DFT results

Within SCAN, zinc-blende CSn is found to have a computed electronic band gap of 0.84 eV.

Within DFT (PBEsol), trigonal CSiSnZr (P3m1, no. 156) (lattice parameters set to GeSiCSn values) is found to have a computed electronic band gap of 0.00 eV.

Within DFT (PBEsol), Na2Cd3Te4 (P-43m) (at 0.5 GPa) is found to have a computed electronic band gap of 0.94 eV.

Within DFT (PBE), LaCoAgSi2 (I-4m2) is found to have a computed electronic band gap of 0.00 eV.

CsCl-type RuSi (biaxially strained by +2% in the (001) plane) was studied in DFT (PBE), where its computed electronic band gap equals 0.00 eV. In experiments on unstrained RuSi (P213), the band gap is 0.31 eV (activated resistivity).

Within GW (G0W0 from PBE), tetragonal BrClH2Sr2 (P4mm, no. 99) (+2.25% [110]/[001] shear strain) is found to have a computed electronic band gap of 5.90 eV.

Within LAK, tetragonal Pb3Si7 (lead silicide) (I-4m2, no. 119) is found to have a computed electronic band gap of 0.00 eV.

Within revTPSS, 4H-SZn is found to have a computed electronic band gap of 2.32 eV. Experimentally, it has a band gap of 3.85 eV (4H).

GeSc2SeTe3 (Imm2) (+4.5% biaxial strain in the (100) plane) was studied in hybrid DFT (HSE06), where its computed electronic band gap equals 1.04 eV.

tetragonal rutile O2Sn was studied in GW (G0W0 from PBE), where its computed electronic band gap equals 2.73 eV. Experiment gives O2Sn (P42/mnm) a band gap of 3.6 eV (0 K).

hexagonal diamond Si (P6_3/mmc, no. 194) was studied in hybrid DFT (HSE06), where its computed electronic band gap equals 0.99 eV. When Si (P63/mmc) is measured, the band gap is 1.2 eV (4-layer polytype, optical transmission).

RbSnBr3 (Pm-3m) (+1% biaxial strain in the (111) plane) was studied in GW (G0W0 from PBE), where its computed electronic band gap equals 1.23 eV.

rhombohedral ClLiPY (R3m, no. 160) (biaxially strained by +2.25% in the (0001) plane) was studied in r²SCAN+rVV10, where its computed electronic band gap equals 2.42 eV.

B1 PbTe (under 1.5 GPa) was studied in GW (G0W0 from PBE), where its computed electronic band gap equals 0.84 eV. In experiments on PbTe (NaCl type, Fm-3m) at ambient pressure, the band gap is 0.29 eV (at L).

Cd3ZnSeTe3 (R3m) (at 1 GPa) was studied in hybrid DFT (HSE06), where its computed electronic band gap equals 1.27 eV.

orthorhombic BaPbZr2O6 (barium lead zirconium oxide) (Pmm2, no. 25) was studied in DFT (PBE), where its computed electronic band gap equals 3.35 eV.

Within DFT-LDA, rhombohedral Cl3Cs2I3Tl2 (R3m, no. 160) (+1% biaxial (0001) strain at constant perpendicular cell length) is found to have a computed electronic band gap of 0.59 eV.

Co2WMoO8 (P2) (-3.6% uniaxial strain along [100], other dimensions held) was studied in DFT (PBE), where its computed electronic band gap equals 0.00 eV.

wurtzite MgS was studied in GW (G0W0 from PBE), where its computed electronic band gap equals 5.12 eV.

rhombohedral NaBiTi2O6 (sodium bismuth titanium oxide) (R3, no. 146) was studied in DFT (PBE), where its computed electronic band gap equals 2.83 eV. In experiments on Bi0.5Na0.5TiO3 (rhombohedral perovskite, R3c), the band gap is 3.3 eV.

Within DFT (PBEsol), cubic Li-Mg-Hg compound Li2MgHg (Fm-3m, no. 225) is found to have a computed electronic band gap of 0.00 eV.

monoclinic Al3B2GaP6 (Cm, no. 8) (biaxially strained by -4.5% in the (100) plane) was studied in HSE06@PBE, where its computed electronic band gap equals 1.15 eV.

NbWS2Te2 (P3m1) (+2.4% uniaxial strain along [1-100], other dimensions held) was studied in PBE+D3(BJ), where its computed electronic band gap equals 0.00 eV.

Within DFT (PBEsol), tetragonal Ba2ZrPbO6 (barium zirconium lead oxide) (P4/mmm, no. 123) is found to have a computed electronic band gap of 1.19 eV.

orthorhombic Ga3AlSb4 (gallium aluminum antimonide) (Amm2, no. 38) (under uniaxial strain of +2% in the [010] direction, other dimensions fixed) was studied in PBE0@PBE, where its computed electronic band gap equals 1.47 eV.

Within DFT-LDA, tetragonal W3MoO12 (tungsten molybdenum oxide) (I4mm, no. 107) (uniaxial strain ε = -1% along [110]) is found to have a computed electronic band gap of 0.31 eV.

Within HSE06@PBE, MgZnO2 (P3m1) (+1.2% biaxial strain in the (0001) plane) is found to have a computed electronic band gap of 3.44 eV. Measurements on Mg0.5Zn0.5O (alloy) find a band gap of 4.5 eV (film).

Within MS2, monoclinic CO4Si (C2, no. 5) is found to have a computed electronic band gap of 6.69 eV.

Within DFT-LDA, GeMnO3 ilmenite (under 20 GPa) is found to have a computed electronic band gap of 1.39 eV.

monoclinic K3GaSe3 (potassium gallium selenide) (P2_1/c, no. 14) (biaxially strained by -4.5% in the (010) plane) was studied in HSE06@PBE, where its computed electronic band gap equals 2.96 eV.

Ga2PAs (P3m1) (at 3 GPa) was studied in GW (G0W0 from PBEsol), where its computed electronic band gap equals 1.67 eV. Experiment gives Ga2PAs (alloy, F-43m) at ambient pressure a band gap of 2.0 eV (300 K).

Within DFT (PBE), monoclinic PdPtCo2O4 (palladium platinum cobalt oxide) (P2/m, no. 10) (biaxially strained by +2.25% in the (010) plane) is found to have a computed electronic band gap of 0.00 eV.